Calculated properties

Compound; Space group; Functional; Remark; Calculated energy gap [eV]; observed
SmHfZr4GeNbO16; P2; r²SCAN; 4f levels left out; 3.49; -
Ge3Si; P-4m2; HSE; -; 0.89; -
manganese germanium nitride (MnGeN2); I-42d; r²SCAN; -; 1.51; MnGeN2 (Pna21): band gap 2.5 eV (powder, diffuse reflectance)
Na5Ca4(AsO4)4F; I-4; r²SCAN; -; 4.58; -